NiC8H12S4 (P-1): calculated and measured properties

Volume: calculated: r²SCAN+rVV10 10.85 Å³/atom | expt.: 11.49 Å³/atom (293 K, diffraction)